First-principles data

r2SCAN+rVV10 predicts that RuSiO6 (P-3, No. 147) has a total magnetic moment per atom of 0.00 μB per atom. DFT-r2SCAN gives the (110) surface plane of dicalcium silicate (Ca2SiO4) (P4/mmm, No. 123) a γ_surf of 0.95 J m-2. r2SCAN+U gives iron(II) molybdate (FeMoO4) (P2/c, No. 13) an incompressibility of 147 GPa. DFT-r2SCAN predicts that MoTcP2 (P-6m2) has a V/N of 14.2 Å³ per atom. DFT-r2SCAN predicts that Ca2CuSe3 (P-3m1, No. 164) has a ΔEf of -1.49 eV atom⁻¹. When AgGaS2 (I-42d) is measured, the formation enthalpy is -302.8 kJ/mol (298 K, EMF). DFT-r2SCAN predicts that silver gallium sulfide (AgGaS2) (P21/c, No. 14) has a ΔEf of -0.57 eV atom⁻¹. PBEsol+DMFT at 600 K with a fixed double counting, paramagnetic predicts that Co13Ni10B6 (Fm-3m) (double counting: fixed, bands: pbesol, kelvin: 600) has a paramagnetic DMFT band gap of 0.0 eV, a DMFT mass enhancement 1/Z of 1.93, a γ_DMFT per f.u. of 175.8 mJ/(mol K²), a largest long-lived local moment along one axis in paramagnetic DMFT of 0.66 μ_B and a highest DMFT-calculated instantaneous local moment along the quantization axis of 1.60 μ_B. DFT-r2SCAN gives CsBaBi (F-43m, No. 216) a high-frequency dielectric constant ε∞ (r2SCAN) of 6.22. Experimentally, Fe2O3 (R-3c) has a Néel temperature of 690 °C (hematite (α), approximate). HSE06 fit to orders, Monte Carlo predicts that α-ferric oxide (remark: classical, and 1070 K with the quantum factor) has a Néel point from a fit to magnetic orders with the HSE06 hybrid functional of 763 K. r2SCAN+rVV10 predicts that InSn (P6/mmm, No. 191) has a mass density of 7.32 g/cm³, an atomization energy per atom of 3.01 eV atom⁻¹ and a density of states at the Fermi energy of 0.499 per eV per atom. r2SCAN+U gives Fe2MoO6 (Aea2) a total magnetic moment per atom of 0.00 μB per atom. DFT-r2SCAN predicts that the (111) surface plane of Mn2Cu (Fddd, No. 70) has an E_vac − EF of 4.21 eV. DFT-r2SCAN gives ScIn3O3 (P3, No. 143) a ΔEf of -1.97 eV atom⁻¹. DFT-r2SCAN predicts that Ba2Al2Te5 (C2/c, No. 15) has a mass density of 4.69 g/cm³, an E_hull (compound itself excluded from the hull) of 64 meV/atom and an atomization energy per atom of 3.76 eV atom⁻¹. r2SCAN+U predicts that FeSc2TiO5N (P-6m2, No. 187) has a mass density of 4.21 g/cm³. DFT-r2SCAN predicts that Sr3Al2N4 (Pnma, No. 62) has a ΔEf of -1.20 eV atom⁻¹. DFT-r2SCAN predicts that ThZr3Pt4 (Pmm2, No. 25) has a total magnetic moment per atom of 0.00 μB per atom. DFT-r2SCAN predicts that the (0001) surface plane of Co2Pt (P-3m1, No. 164) has a γ_surf of 1.69 J m-2. r2SCAN+rVV10 gives the (120) surface of Mg2BeB2C3 (Amm2) an IP of 4.06 eV. r2SCAN+rVV10 predicts that SnWO5 (Cmcm, No. 63) has a mass density of 6.62 g/cm³, an E_hull (compound itself excluded from the hull) of 132 meV/atom and an atomization energy per atom of 5.77 eV atom⁻¹. DFT-r2SCAN gives ScRuSn2 (Pnma, No. 62) a ΔEf of -0.39 eV atom⁻¹. r2SCAN+rVV10 predicts that BaY2WTe6 (P21/m, No. 11) has a V/N of 32.7 Å³ per atom. DFT-r2SCAN predicts that the (011) surface of LiMnP (Pnma) has a γ_surf of 0.67 J m-2. r2SCAN+rVV10 predicts that GeTaSe4 (Cmc21, No. 36) has a ΔEf of -0.54 eV atom⁻¹. In the lab, Fe3Sn (P63/mmc) shows a volume of 13.98 Å³/atom (diffraction). DFT-r2SCAN gives D019 Fe3Sn (P63/mmc) a V/N of 14.2 Å³ per atom. As measured, WC (P-6m2) has a formation enthalpy of -9.67 kcal/mol, or -0.21 eV/atom (α, 298.15 K). DFT-r2SCAN gives hexagonal tungsten carbide a ΔEf of -0.18 eV atom⁻¹. DFT-r2SCAN predicts that Cu3TaO4 (P-1, No. 2) has a V/N of 13.0 Å³ per atom. r2SCAN+rVV10 gives Cr2SnTe5 (R-3m, No. 166) a mass density of 6.45 g/cm³, an E_hull (compound itself excluded from the hull) of 22 meV/atom, an atomization energy per atom of 3.27 eV atom⁻¹ and a density of states at the Fermi energy of 0.40 per eV per atom. Measurements on TiO2 (phase not stated) find a shear modulus of 112 GPa (298 K, isotropic average from single-crystal elastic constants) and a Young's modulus of 290 GPa (ceramic). DFT-r2SCAN predicts that brookite (titanium dioxide) has a G-modulus of 90 GPa and a modulus of elasticity in tension of 236 GPa. DFT-r2SCAN predicts that Nb3VN4 (P63/mmc) has an incompressibility of 312 GPa. HSE06 with spin-orbit coupling where it matters, over all directions predicts that ordered Mg0.5Cd0.5GeP2 (I-4, No. 82) (carriers: electrons) has a conduction-band effective mass of 0.35 m_0. r2SCAN+rVV10 predicts that Ag4WTe4 (P-3m1, No. 164) has a V/N of 24.4 Å³ per atom.